Calculated properties

1. Ir1 Te3 U5 (space group P6₃/mcm): GGA-PBE volume 24 Å3/atom
2. Zr3B4S (space group R-3m): GGA-PBE crystallographic density Dx 6.00 g/cm³, formation energy with respect to competing phases 79 meV/atom, cohesive energy (E_coh) 6.93 eV per atom, DOS at the Fermi level 0.19 per eV per atom
3. Al4 Fe8 Th1 (space group I4/mmm): r²SCAN calculated electronic band gap 0.0 eV
4. Mn3InC (space group Pm-3m): r²SCAN volume 14 Å3/atom
5. B1 Co1 H1 O3 (space group Cc): r²SCAN calculated electronic band gap 2.1 eV
6. Ta3 Ti4 V1 (space group Im3̄m), spin polarisation off: r²SCAN ΔHf 0.2 eV per atom
7. Ag1 Br1 P4 (space group P2₁): HSE06 calculated electronic band gap 1.1 eV
8. ReCoP (space group Pnma), no spin: r²SCAN crystallographic density Dx 13.13 g/cm³, cohesive energy (E_coh) 5.50 eV per atom, DOS at the Fermi level 0.85 per eV per atom
9. Al1 Ni2 Zn1 (space group Fm3̄m): GGA-PBE shear modulus of elasticity 44 GPa, Young's modulus 120 GPa
10. Cd1 Co1 S2 (space group P3m1): r²SCAN calculated electronic band gap 1.3 eV
11. cubic Na₃Sb (space group Fm3̄m): HSE06 calculated electronic band gap 1.1 eV [lab value: Na3Sb (α, P63/mmc): band gap = 1.1 eV]
12. Au1 K1 O2 (space group Pmmm): r²SCAN volume 16 Å3/atom [lab value: volume = 15.75 Å³/atom (diffraction)]
13. Mo3 Sc2 Si1 (space group P6₃/mmc): GGA-PBE magnetic moment per atom 0.0 μ_B/atom
14. In2 Na1 Se4 Tl1 (space group P6̄m2): HSE06 calculated minimum direct band gap 1.75 eV
15. U2O5 (space group P63/mmc): r²SCAN volume 12 Å3/atom [lab value: U2O5 (Pnma): volume = 16.04 Å³/atom (diffraction)]
16. Sn1 Yb1 Zn1 (space group P6₃mc): r²SCAN volume 23 Å3/atom [lab value: volume = 23.32 Å³/atom (diffraction)]
17. H2 O12 S3 Sr2 (space group C2/c): r2SCAN+rVV10 calculated electronic band gap 6.2 eV
18. Ag1 Cs1 H2 (space group R3̄c): a fit to the RPA's screening (on r2SCAN's bands) screening wavenumber 1.15 Å⁻¹
19. F1 O7 Ta3 (space group Cmmm): r²SCAN crystallographic density Dx 8.44 g/cm³, formation energy with respect to competing phases -15 meV/atom, cohesive energy (E_coh) 7.22 eV per atom
20. MnTiO(PO4) (space group C2/c): r²SCAN magnetic moment per atom 0.0 μ_B/atom
21. Ag1 Al3 Te5 (space group P2₁): HSE06 calculated minimum direct band gap 2.45 eV
22. Ga1 H2 Rb1 (space group Pnma): DD-RSH-CAM with spin-orbit coupling calculated DD-RSH-CAM minimum direct gap minus fundamental gap 0.04 eV
23. Cr1 I3 Rb1 (space group C2/c): r2SCAN+rVV10 calculated electronic band gap 0.7 eV
24. Er7Ir2Po2 (space group Imm2), metal: Ca: r²SCAN onset voltage of reduction relative to calcium 0.48 V, first-step Ca uptake capacity 51 mAh/g